Simulation summary

According to HSE06@PBE, β-Zr2N2S (+2.25% [1-100]/[11-20] shear strain) has a computed band gap of 1.64 eV. Experimentally, Zr2N2S (P63/mmc) has an optical gap of 2.9 eV (film, nanostructure, 99 nm, ellipsometry).
According to PBE0@PBE, wurtzite AlP (-3.6% (11-20) biaxial strain) has a computed band gap of 2.55 eV. Experimentally, unstrained AlP (cubic, F-43m) has a band gap of 2.4 eV (298 K).
At the r2SCAN0 level, Pb4SeSTe2 (space group P4/mmm) (+4.5% shear strain between [001] and [110]) shows a computed band gap of 0.88 eV.
At the r2SCAN level, Zr4Al2SbP (space group Pm) (+3% biaxial strain in the (001) plane) shows a computed band gap of 0.00 eV.
At the HSE06 level, BaS2 (space group C2/c) shows a computed band gap of 2.53 eV. When BaS2 (C2/c) is measured, the band gap is 2.72 eV (nanostructure, diffuse reflectance).
At the GFN1-xTB (tight binding) level, TiO2-II (space group Pbcn, #60) (-0.5% (001) biaxial strain) shows a computed band gap of 2.03 eV. As measured, TiO2 (Pbcn) has a band gap of 3.18 eV (powder, nanostructure, valence-loss EELS and UV-VIS diffuse reflectance).
According to HSE06@PBE, rhombohedral Ga2S3 (space group R-3c, #167) has a computed band gap of 1.42 eV. In the lab, Ga2S3 (Cc) shows a band gap of 3.4 eV.
At the LAK level, trigonal GeTiCSn (space group P3m1, #156) shows a computed band gap of 0.00 eV.
According to HSE06@PBE, W2S3Se (space group P3m1) has a computed band gap of 1.27 eV.
According to GFN1-xTB (tight binding), rhombohedral Nb3ReS8 (space group R3m, #160) has a computed band gap of 0.00 eV.
At the PW91 level, trigonal ordered YGa0.5Al1.5N3 (space group P3m1, #156) (in the unit cell of Sc2GaAl3N6) shows a computed band gap of 0.27 eV.
At the PBE level, GeSiS4 (space group I-4) shows a computed band gap of 2.35 eV.